{"compound": "monoclinic VIrSrO6", "space_group": "C2", "method": "r²SCAN shifted to the HSE06 gap", "n(0)": 2.45, "electronic dielectric constant": 6.01, "refractive index n (λ = 589 nm)": 2.73, "birefringence in the long-wavelength limit": 0.488, "birefringence at 589 nm": 0.754, "direct-transition absorption onset at α = 1 × 10⁴ cm⁻¹ [eV]": 1.89}
{"compound": "monoclinic C6H12O4S", "space_group": "P2_1", "method": "r²SCAN+rVV10 shifted to the HSE06 gap", "n(0)": 1.68, "electronic dielectric constant": 2.82, "refractive index n (λ = 589 nm)": 1.70, "birefringence in the long-wavelength limit": 0.027, "birefringence at 589 nm": 0.029, "Abbe number": 59}
{"compound": "monoclinic Fe4OF7", "space_group": "Cm", "method": "r²SCAN+U shifted to the HSE06 gap", "n(0)": 1.69, "electronic dielectric constant": 2.86, "refractive index n (λ = 589 nm)": 1.80, "birefringence in the long-wavelength limit": 0.179, "birefringence at 589 nm": 0.245, "direct-transition absorption onset at α = 1 × 10⁴ cm⁻¹ [eV]": 2.15}
{"compound": "CsAgFeCl6", "space_group": "C2", "method": "r²SCAN+U+rVV10 shifted to the HSE06 gap", "n(0)": 1.91, "electronic dielectric constant": 3.64, "refractive index n (λ = 589 nm)": 2.03, "birefringence in the long-wavelength limit": 0.290, "birefringence at 589 nm": 0.653, "direct-transition absorption onset at α = 1 × 10⁴ cm⁻¹ [eV]": 1.62}
{"compound": "triclinic MoMnF6", "space_group": "P-1", "method": "r²SCAN+U shifted to the HSE06 gap", "n(0)": 1.61, "electronic dielectric constant": 2.58, "refractive index n (λ = 589 nm)": 1.67, "birefringence in the long-wavelength limit": 0.090, "birefringence at 589 nm": 0.203, "direct-transition absorption onset at α = 1 × 10⁴ cm⁻¹ [eV]": 2.36}
{"compound": "tetragonal CdTe", "space_group": "P4_2/mnm", "method": "r²SCAN shifted to the HSE06 gap+SOC", "n(0)": 2.61, "electronic dielectric constant": 6.81, "refractive index n (λ = 589 nm)": 2.90, "birefringence in the long-wavelength limit": 0.029, "birefringence at 589 nm": 0.034, "direct-transition absorption onset at α = 1 × 10⁴ cm⁻¹ [eV]": 1.53, "lab value": "CdTe (F-43m): refractive index 2.69 (at 5000 nm), electronic permittivity 7.2 (optical dielectric constant)"}
{"compound": "triclinic C4H8Li2N8O10", "space_group": "P-1", "method": "r²SCAN+rVV10 shifted to the HSE06 gap", "n(0)": 1.78, "electronic dielectric constant": 3.18, "refractive index n (λ = 589 nm)": 1.84, "birefringence in the long-wavelength limit": 0.531, "birefringence at 589 nm": 0.615, "Abbe number": 16}
{"compound": "monoclinic LaSe2O6", "space_group": "P2_1/c", "method": "r²SCAN shifted to the HSE06 gap", "n(0)": 2.16, "electronic dielectric constant": 4.67, "birefringence in the long-wavelength limit": 0.472, "birefringence at 589 nm": 1.674, "direct-transition absorption onset at α = 1 × 10⁴ cm⁻¹ [eV]": 1.57, "calculated absorption edge offset above E_g [eV]": 0.04}
{"compound": "orthorhombic Mg2CuF6", "space_group": "Cmce", "method": "r²SCAN shifted to the HSE06 gap", "n(0)": 1.44, "electronic dielectric constant": 2.06, "refractive index n (λ = 589 nm)": 1.44, "birefringence in the long-wavelength limit": 0.026, "birefringence at 589 nm": 0.028, "Abbe number": 99}
{"compound": "trigonal VNbPbO6", "space_group": "P3", "method": "r²SCAN shifted to the HSE06 gap", "n(0)": 2.33, "electronic dielectric constant": 5.42, "refractive index n (λ = 589 nm)": 2.45, "birefringence in the long-wavelength limit": 0.196, "birefringence at 589 nm": 0.221, "Abbe number": 13}
{"compound": "monoclinic NpY2Tl3Te6", "space_group": "C2/m", "method": "r²SCAN+rVV10 shifted to the HSE06 gap", "n(0)": 2.96, "electronic dielectric constant": 8.74, "refractive index n (λ = 589 nm)": 3.74, "birefringence in the long-wavelength limit": 0.014, "birefringence at 589 nm": 0.622, "direct-transition absorption onset at α = 1 × 10⁴ cm⁻¹ [eV]": 2.08}
{"compound": "tetragonal WMgO4", "space_group": "I4_1/amd", "method": "r²SCAN shifted to the HSE06 gap", "n(0)": 1.92, "electronic dielectric constant": 3.68, "refractive index n (λ = 589 nm)": 1.95, "birefringence in the long-wavelength limit": 0.053, "birefringence at 589 nm": 0.056, "Abbe number": 39, "lab value": "WMgO4 (P2/c): refractive index 2.2027 (at 633 nm, greatest principal value, prism coupler)"}